First-principles data

Ir4CoCu4Al7 (Cmm2, #35) (under biaxial strain of -1.5% in the (100) plane) was studied in LDA, where its calculated band gap equals 0.0 eV.
Within BLYP, Ga2Al3P5 (R3m, #160) is found to have a calculated band gap of 1.7 eV.
Co2ZrSi2 (I4/mmm, #139) (under biaxial strain of +2% in the (001) plane) was studied in PBEsol, where its calculated band gap equals 0.0 eV.
WMoN2 (Pmm2) (-1.2% uniaxial strain along [001]) was studied in PBEsol, where its calculated band gap equals 0.0 eV.
HgMgSeTe (R3m, #160) was studied in GW (G₀W₀@PBE), where its calculated band gap equals 0.9 eV.
Within HSE06@PBE, AgNbS3 (R3c, #161) is found to have a calculated band gap of 1.0 eV.
Within r²SCAN+rVV10, SnCdO2 (P4mm, #99) (with the lattice vectors of SnZnO2) is found to have a calculated band gap of 0.6 eV.
orthorhombic BaTiO3 (under biaxial strain of -1% in the (010) plane) was studied in PBE, where its calculated band gap equals 2.3 eV. As measured, unstrained BaTiO3 (P4mm) has a band gap of 3.23 eV.
CaMg2Sb2 (P-3m1, #164) (under uniaxial strain of +1% in the [11-20] direction, other dimensions fixed) was studied in revPBE, where its calculated band gap equals 0.8 eV.
Within AM05, paraelectric LiNbO3 (R-3c, #167) (under biaxial strain of +0.5% in the (0001) plane) is found to have a calculated band gap of 2.3 eV. When unstrained LiNbO3 (R3c) is measured, the band gap is 4.0 eV (approximate value).
Sn4Cd2Se3Te3 (P2/m) (at 4 GPa) was studied in HSE06, where its calculated band gap equals 0.0 eV.
1T-ZrSe2 (P-3m1) was studied in GW (G₀W₀@LDA), where its calculated band gap equals 0.6 eV. Experimentally, ZrSe2 (P-3m1) has an optical gap of 1.2 eV (C6 (CdI2 type), 298 K).
Within HSE06@PBE, SrAl2HfO6 (Imm2, #44) (-3% uniaxial strain parallel to [100]) is found to have a calculated band gap of 6.0 eV.
ScGaN2 (P3m1, #156) (under biaxial strain of +3% in the (11-20) plane) was studied in HSE06, where its calculated band gap equals 2.9 eV.
Within GLLB-SC, Cd3SSe2 (R3) (+3% biaxial strain in the (0001) plane, other dimensions held) is found to have a calculated band gap of 1.5 eV.
ScGa2N3 (P3m1, #156) was studied in HSE06, where its calculated band gap equals 3.2 eV.
Within PBE0, YScInN3 (P3m1, #156) (under biaxial strain of +1.6% in the (10-10) plane) is found to have a calculated band gap of 2.8 eV.
Al2SSe2 (P3m1, #156) (P = 3 GPa) was studied in PBE+D3(BJ), where its calculated band gap equals 0.3 eV.
Hf2ZrTiS8 (P-42m, #111) (P = 2.5 GPa) was studied in HSE06, where its calculated band gap equals 1.5 eV.
cubic diamond (C) (under biaxial strain of -1% in the (001) plane) was studied in r2SCAN, where its calculated band gap equals 4.1 eV. As measured, unstrained C (diamond, Fd-3m) has a band gap of 5.47 eV.
Fe2O3 (R-3c) was studied in TPSS, where its calculated band gap equals 0.0 eV. In the lab, Fe2O3 (α) shows a band gap of 2.1 eV (approximate, n-type).
Within HSE06, InGa3Se4 (P3m1, #156) is found to have a calculated band gap of 1.2 eV.
calcite-type FeCO3 was studied in PBE (remark: not the ground state), where its calculated band gap equals 0.0 eV.
Within r²SCAN+rVV10, WNb3 (R-3m, #166) (with the lattice vectors of WMo3) is found to have a calculated band gap of 0.0 eV.
Within r2SCAN, K2PbBrF6 (Fm-3m, #225) is found to have a calculated band gap of 0.0 eV.
AlIn3N2As2 (Pm) was studied in PBE+D3(BJ), where its calculated band gap equals 0.0 eV.
Within LDA, CaTiO3 (Pm-3m, #221) (with the lattice vectors of CaZrO3) is found to have a calculated band gap of 1.5 eV. In the lab, unstrained CaTiO3 (perovskite, Pnma) shows a band gap of 3.56 eV.
Within PBEsol+U, CoZnTe2 (P-4m2, #115) (+3% equibiaxial strain in (001), other strain components zero) is found to have a calculated band gap of 1.4 eV.
Within HSE06@PBE, Rb2PtC2 (P-3m1, #164) (with the lattice vectors of K2PtC2) is found to have a calculated band gap of 2.1 eV.
MgZnO2 (P3m1, #156) (+3% equibiaxial strain in (0001), other strain components zero) was studied in GW (G₀W₀@PBE), where its calculated band gap equals 3.2 eV. Measurements on MgZnO2 (alloy, P63mc) find a band gap of 4.5 eV (film).
GaP (R-3m) was studied in GW (G₀W₀@PBEsol), where its calculated band gap equals 1.3 eV. Experimentally, GaP (zinc blende, F-43m) has a band gap of 2.26 eV (indirect).
Sc2InN3 (Immm, #71) was studied in HSE06, where its calculated band gap equals 2.3 eV.